DFT results

Calculations on Cu4NbPt in F-43m, #216 ((110) plane strained biaxially by -0.8%) with hybrid DFT (HSE06) yield a computed band gap of 0.0 eV.
In the lab, Ca2V2O7 (P-1) shows a band gap of 2.67 eV (powder, UV-visible absorption edge). Calculations on calcium pyrovanadate in P-1, #2 with DFT (PBEsol) yield a computed band gap of 2.9 eV.
With r2SCAN+rVV10, we obtain for AgCu3Ni in Imm2, #44 ((001) plane strained biaxially by -1.5%) a density of states within about 0.2 eV of the Fermi level of 0.431 states/eV per atom.
With MACE-MPA-0+D3(BJ) (machine-learned potential), we obtain for Hf2S10Sn3 in P-3m1, #164 (under +5.4% shear between [11-20] and [0001]) a lowest optical phonon at the zone centre (negative if imaginary) of 10.18 cm⁻¹.
Calculations on Nb2O9Pb3Sr in P-3m1, #164 with DFT (LDA) yield a volume of 15 Å³ per atom.
Calculations on AlO6Pb2Ta in Fm-3m, #225 with hybrid DFT (HSE06) yield a volume of 12 Å³ per atom.
With DFT (r2SCAN), we obtain for sphalerite-type cadmium selenide (uniaxial [111] strain of +3%) an energy relative to the unstrained cell of 4.610 meV/atom and a uniaxial stress, positive in tension of 1.841 GPa.
Calculations on BaCaFeS6Sr in F-43m, #216 with DFT (r2SCAN) yield a volume of 24 Å³ per atom.
With DFT (PBEsol), we obtain for ordered Sn0.5Ge0.25Si0.25 in Pmm2, #25 (uniaxial [010] strain of -2.25%) a computed band gap of 0.0 eV.
Calculations on PtRhVW in Pmmm, #47 (under +1.5% shear between [100] and [001]) with PBEsol+SOC yield a density of states within about 0.2 eV of the Fermi level of 0.571 states/eV per atom and a mean Fermi velocity of 5.465 10⁵ m/s.
With rev-vdW-DF2, we obtain for SrCu in R-3m a computed band gap of 0.0 eV.
With DFT (PBEsol), we obtain for barium metatantalate in P-31m, #162 ((11-20) plane strained biaxially by -1.5%) a lowest optical phonon at the zone centre (negative if imaginary) of 24.79 cm⁻¹, a mean electronic relative permittivity of 4.058 and a long-wavelength refractive index (mean over directions) of 2.014.
With PBEsol+D3, we obtain for MgS3Zn2 in I-4m2, #119 (pressurized to 1 GPa) a volume of 20 Å³ per atom.
Calculations on MgAl2O4 in Cmcm (-0.5% uniaxial strain along [001]) with DFT (r2SCAN) yield an energy relative to the unstrained cell of 0.253 meV/atom and a uniaxial stress, positive in tension of -1.910 GPa.
Calculations on davemaoite (calcium metasilicate) in Pm-3m, #221 ((110) in-plane biaxial strain of +4.5%, no out-of-plane cell relaxation) with optPBE-vdW yield a lowest optical phonon at the zone centre (negative if imaginary) of 93.11 cm⁻¹.
Calculations on Li2O4Rb2Th in C2/m, #12 ((010) plane strained biaxially by +2.25%) with r2SCAN+D3(BJ)-ATM yield a lowest optical phonon at the zone centre (negative if imaginary) of 40.67 cm⁻¹, a mean electronic relative permittivity of 3.185 and a long-wavelength refractive index (mean over directions) of 1.785.
Calculations on Hf3Se5Te in P3m1 with rVV10 yield a volume of 27 Å³ per atom.
With DFT (PBEsol), we obtain for BaCu2HfS4 in I222, #23 (uniaxial [100] strain of +2.4%) (remark: without LO-TO splitting) a highest zone-center phonon frequency of 357 cm⁻¹.
With WC, we obtain for KNaTe2Zn in I-4m2, #119 a bulk modulus of 19 GPa.
With hybrid DFT (HSE06), we obtain for rutile MoO2 in P42/mnm a computed band gap of 0.0 eV.
Measurements on CuGaS2 (I-42d) find a = 5.36, c = 10.49 Å (tetragonal) and a density of 4.35 g/cm³ (gallite, calculated from X-ray cell). Calculations on chalcopyrite copper gallium sulfide with hybrid DFT (HSE06) yield a lattice constant a of 5.365 Å, a lattice constant c of 10.53 Å, a density of 4.324 g/cm³, a mean distance to the nearest neighbour of 2.301 Å, a shortest distance from Ga to its first shell of neighbours of 2.293 Å and a longest distance from Ga to its first shell of neighbours of 2.293 Å.
Calculations on ordered Ge0.25Si0.75 in I-42d, #122 (uniaxial [100] strain of +1.5%) with hybrid DFT (HSE06) yield a lowest optical phonon at the zone centre (negative if imaginary) of 123.0 cm⁻¹.
With DFT (PBEsol), we obtain for CuMo in Pmma, #51 a volume of 13 Å³ per atom.
Calculations on phi-AgIn2 in I4/mcm (-1.5% biaxial strain in the (110) plane) with DFT (r2SCAN) yield a density of states within about 0.2 eV of the Fermi level of 0.378 states/eV per atom, an energy relative to the unstrained cell of 0.926 meV/atom and a mean in-plane stress, positive in tension of -0.579 GPa.